First-principles data

When Sr4SnSe5 [I4] is calculated with r2SCAN+rVV10, the compression modulus is 45 GPa.
We ran r2SCAN+rVV10 on CsCl-type CsBr [Pm-3m] and found that its compression modulus is 18 GPa. Experimentally, CsBr (Pm-3m) has a bulk modulus of 15.92 GPa.
We ran DFT-r2SCAN on Mg2Tl [P-62m] and found that its compression modulus is 44 GPa.
We ran DFT-r2SCAN on NiIrSn4 [P4/mmm] and found that its compression modulus is 111 GPa.
When YOS [Cmce] is calculated with DFT-r2SCAN, the compression modulus is 109 GPa.
We ran DFT-r2SCAN on ordered MnSb0.75As0.25 [P-6m2] and found that its compression modulus is 54 GPa.
When Ti2ZnSb3 [P-4m2] is calculated with DFT-r2SCAN, the compression modulus is 94 GPa.
We ran r2SCAN+rVV10 on AgI [F-43m] and found that its compression modulus is 32 GPa. As measured, it has a bulk modulus of 24.3 GPa (zincblende).
When Y3Ag3TeS8 [R-3m] is calculated with DFT-r2SCAN, the compression modulus is 60 GPa.
When NbVCSe2 [P3m1] is calculated with r2SCAN+rVV10, the compression modulus is 70 GPa.
When K2BeTe2 [Ibam] is calculated with r2SCAN+rVV10, the compression modulus is 22 GPa.
We ran DFT-r2SCAN on Y2FeRuSi2 [P-4m2] and found that its compression modulus is 103 GPa.
When Ba2Cu(PO4)2 [C2/m] is calculated with DFT-r2SCAN, the compression modulus is 68 GPa.
When Ca2Au7Zn12 [P-6] is calculated with DFT-r2SCAN, the compression modulus is 88 GPa.
When Sc2Mn3Ru [C2/m] is calculated with DFT-r2SCAN, the compression modulus is 96 GPa.
We ran DFT-r2SCAN on NiRh4Ge2 [R-3m] and found that its compression modulus is 208 GPa.
We ran DFT-r2SCAN on NiSbS [P213] and found that its compression modulus is 102 GPa.
When Er2FeC4 [Ibam] is calculated with DFT-r2SCAN, the compression modulus is 161 GPa.
We ran r2SCAN+rVV10 on Tl2PdSe2 [Pbam] and found that its compression modulus is 43 GPa.
When Ba7Au4O [C2/m] is calculated with DFT-r2SCAN, the compression modulus is 24 GPa.
When La3Zn2Al [P4/mmm] is calculated with DFT-r2SCAN, the compression modulus is 48 GPa.
We ran DFT-r2SCAN on LaPt4In [F-43m] and found that its compression modulus is 162 GPa.
We ran r2SCAN+U on Gd2Mo2O7 [I4_1/a] and found that its compression modulus is 194 GPa. As measured, Gd2Mo2O7 (Fd-3m) has a bulk modulus of 151.8 GPa (powder, 295 K, synchrotron XRD in a diamond anvil cell).
We ran r2SCAN+rVV10 on InSb2Se [P2_1/m] and found that its compression modulus is 32 GPa.
When BaCuGe [P2_13] is calculated with DFT-r2SCAN, the compression modulus is 52 GPa.
We ran r2SCAN+rVV10 on Tl4PbSe3 [I4/mcm] and found that its compression modulus is 39 GPa.
When CuPtF6 [P-1] is calculated with DFT-r2SCAN, the compression modulus is 46 GPa.
When Ca4BiAs2 [I-42d] is calculated with r2SCAN+rVV10, the compression modulus is 45 GPa.
When Ti3V2Sb(PO4)6 [R3] is calculated with r2SCAN+U, the compression modulus is 110 GPa.
When Mg6Ni2In [Immm] is calculated with DFT-r2SCAN, the compression modulus is 50 GPa.
When Y3TiNi8 [R3m] is calculated with DFT-r2SCAN, the compression modulus is 139 GPa.
We ran DFT-r2SCAN on YAl2Ge2 [P-3m1] and found that its compression modulus is 79 GPa.